[MACE-MPA-0 (machine-learned potential)] Ba₂RuPbS₆ (P4/mmm, no. 123), external pressure of 1 GPa: volume = 25.4 Å³ per atom
[DFT-r2SCAN] AlTi₂BiO₆ (I4mm, no. 107): volume = 13.5 Å³ per atom
[rMS-RPBEl] MnAl12 (Im-3), -0.75% biaxial strain in the (001) plane: volume = 15.9 Å³ per atom
[SevenNet-0 (machine-learned potential)] Nb3MoAl4 (Pmm2): volume = 16.7 Å³ per atom
[DFT-PBEsol] GaAl₂B₂Sb₅ (R3m, no. 160), R3m ordered phase, 30% dissimilar pairs: volume = 24.4 Å³ per atom
[GAM] YCu4Al2 (I4/mmm), -1.2% biaxial strain in the (001) plane: volume = 15.1 Å³ per atom
[DFT-r2SCAN] ThSi2-type YSi₂ (I4₁/amd, no. 141): volume = 19.2 Å³ per atom; vs experiment: YSi2 (P6/mmm): volume 17.53 Å³/atom (diffraction)
[r2SCAN+rVV10] GeSb4S7 (P-3m1), -0.75% biaxial strain in the (0001) plane: volume = 23.3 Å³ per atom
[DFT-PBEsol] Sr5Bi2OS (P4/mmm): volume = 30.7 Å³ per atom
[BEEF-vdW] S (R-3m): volume = 24.3 Å³ per atom; vs experiment: S (Fddd): volume 26.15 Å³/atom (293 K, diffraction)
[SevenNet-l3i5+D3(BJ) (machine-learned potential)] Sc2InAl2N5 (P-1): volume = 10.5 Å³ per atom
[r2SCAN+rVV10] Ni₈Li (I4/mmm, no. 139): volume = 10.4 Å³ per atom